DFT results

With HSE06+D3(BJ), we obtain for a (11-20)-oriented hexagonal Sr2AgAuBi2 surface (P-6m2) (9.8 Å thick film) a theoretical minimum direct band gap of 0.657 eV.
When bulk AgCuS (room-temperature orthorhombic (beta), Cmc21) is measured, the band gap is 0.9 eV (optical diffuse reflectance). With r2SCAN, we obtain for a (010)-oriented orthorhombic AgCuS surface (Cmcm) (6.7 Å thick film) a theoretical minimum direct band gap of 1.553 eV.
In the lab, bulk ZnF2 (P42/mnm) shows a band gap of 7.0 eV. Calculations on a (001)-oriented rutile ZnF2 surface (4.7 Å thick film) with HSE06@PBE yield a theoretical minimum direct band gap of 6.366 eV.
With HSE06@PBE, we obtain for a (0001) film of SiO2 (about 13 Å thick, with Se for the outermost O) a theoretical minimum direct band gap of 3.623 eV.
With PBE0@PBE, we obtain for the (100) surface of anhydrite (CaSO4) (Cmcm) (3.5 Å film) a theoretical minimum direct band gap of 7.610 eV.
Experimentally, Ga0.6Al0.4Sb (alloy, F-43m) has a band gap of 1.16 eV (300 K, cast ingot, p-type 8.6e17 to 2.8e18 cm-3, optical). Calculations on a (11-20)-oriented rhombohedral ordered Ga0.6Al0.4Sb surface (R3m) (6.6 Å thick film) with PBE (remark: doubtful: the gap is so narrow that the bands may be crossed or inverted) yield a theoretical minimum direct band gap of 0.390 eV.
Calculations on the (001) surface of BaH2 (Pnma) (15.5 Å film) with HSEsol yield a theoretical minimum direct band gap of 3.443 eV.
Calculations on YSc2InN4 (I-4m2) with LDA yield a theoretical minimum direct band gap of 0.618 eV.
With PBE, we obtain for a (001)-oriented slab of LiI (roughly 15 angstroms thick) a theoretical minimum direct band gap of 4.343 eV.
With PBE, we obtain for a (11-20)-oriented trigonal ordered Sn1.5Ge0.5C surface (P3m1) (7.6 Å thick film) a theoretical minimum direct band gap of 0.333 eV.
Calculations on the (11-20) surface of InGaAl2P4 (R3m) (5.9 Å film) with PBE yield a theoretical minimum direct band gap of 0.554 eV.
Calculations on a (11-20)-oriented trigonal Cd2PCl surface (P3m1) (8.6 Å thick film) with HSE06 yield a theoretical minimum direct band gap of 1.702 eV.
Calculations on a sheet of Sb2Te3 (R-3m) (1 layer) with PBEsol+D3(BJ) yield a theoretical minimum direct band gap of 0.789 eV.
With r²SCAN+D3(BJ)-ATM, we obtain for a (11-20)-oriented trigonal Hg2ZnS2Se surface (P3m1) (4.2 Å thick film) a theoretical minimum direct band gap of 1.831 eV.
Calculations on rhombohedral PbSiC2 (R3m) with HSE06@PBE yield a theoretical minimum direct band gap of 1.651 eV.
As measured, bulk HfO2 (monoclinic, P21/c) has a smallest direct gap of 5.61 eV (powder, 300 K, diffuse reflectance). Calculations on a (100)-oriented t-HfO2 surface (10.8 Å thick film) with HSE06@PBE yield a theoretical minimum direct band gap of 5.541 eV.
In experiments on SnO2 (Pbcn), the band gap is 3.74 eV (film, optical transmission). Calculations on the (001) surface of alpha-PbO2-type SnO2 (Pbcn) (7.9 Å film) with HSE06@PBE yield a theoretical minimum direct band gap of 2.113 eV.
Experiment gives Bi2Te3 (R-3m) a smallest direct gap of 0.18 eV. Calculations on Bi2Te3 (R-3m) with LDA (VWN) yield a theoretical minimum direct band gap of 0.179 eV.
Calculations on the (11-20) surface of TiSiC2 (P3m1) (4.9 Å film) with HSEsol yield a theoretical minimum direct band gap of 1.298 eV.
In experiments on WSSe (alloy, P63/mmc), the optical gap is 1.77 eV (1 layer, micro-photoluminescence peak). Calculations on a nanosheet of trigonal WSSe (P-3m1) (3L) with PBE+D3(BJ) yield a theoretical minimum direct band gap of 1.734 eV.
With HSE06@PBE, we obtain for the (001) surface of Cs3HF2 (Immm) (12.8 Å film) a theoretical minimum direct band gap of 3.921 eV.
With HSE06@PBE, we obtain for monoclinic ordered AlP0.25As0.75 (Cm) a theoretical minimum direct band gap of 2.439 eV.
Experimentally, PbI2 (P63mc) has an optical gap of 2.58 eV (nanostructure, 3 layers, 3 nm, 4 K, exciton photoluminescence peak wavelength). With PBE0@PBE, we obtain for a nanosheet of 4H-PbI2 (3L) a theoretical minimum direct band gap of 3.757 eV.
With HSE06@PBE, we obtain for a nanosheet of monoclinic InGa5Se6 (Cm) (2L) a theoretical minimum direct band gap of 2.210 eV.
With HSE06, we obtain for monoclinic ordered Mg0.5Cd0.25Zn0.25O (Cm) a theoretical minimum direct band gap of 2.676 eV.
In experiments on bulk PbBr2 (Pnma), the optical gap is 3.93 eV (8 K, two-photon excitation spectroscopy). With HSE06@PBE, we obtain for the (100) surface of PbBr2 (P42/mnm) (10.6 Å film) (remark: doubtful: the step to a band edge, which was taken from another method's bands, may not hold here) a theoretical minimum direct band gap of 3.494 eV.
Experimentally, W0.5Mo0.5SSe (alloy, P63/mmc) has an optical gap of 1.74 eV (nanostructure, UV-Vis absorbance). Calculations on a nanosheet of monoclinic ordered W0.5Mo0.5SSe (Pm) (1 layer thick) with GLLB-SC yield a theoretical minimum direct band gap of 2.183 eV.
Experimentally, AlAs (zincblende, F-43m) has a smallest direct gap of 3.02 eV (300 K, earlier measurement quoted from literature). Calculations on AlAs (Pa-3) with GLLB-SC yield a theoretical minimum direct band gap of 1.194 eV.
With LDA, we obtain for orthorhombic ordered In0.6Al0.4As (Imm2) a theoretical minimum direct band gap of 0.266 eV.
With PBEsol, we obtain for a (11-20)-oriented rhombohedral ordered In0.8Ga0.2As0.4Sb0.6 surface (R3m) (4.4 Å thick film) a theoretical minimum direct band gap of 1.416 eV.
As measured, bulk C (diamond, Fd-3m) has a smallest direct gap of 7.3 eV (298 K). With PW91, we obtain for a (111)-oriented surface of diamond (C) (H-passivated thin film, t = 6.2 Å) a theoretical minimum direct band gap of 2.919 eV.
With PBE0@PBE, we obtain for Bi3SbTe6 (Cm) a theoretical minimum direct band gap of 0.907 eV.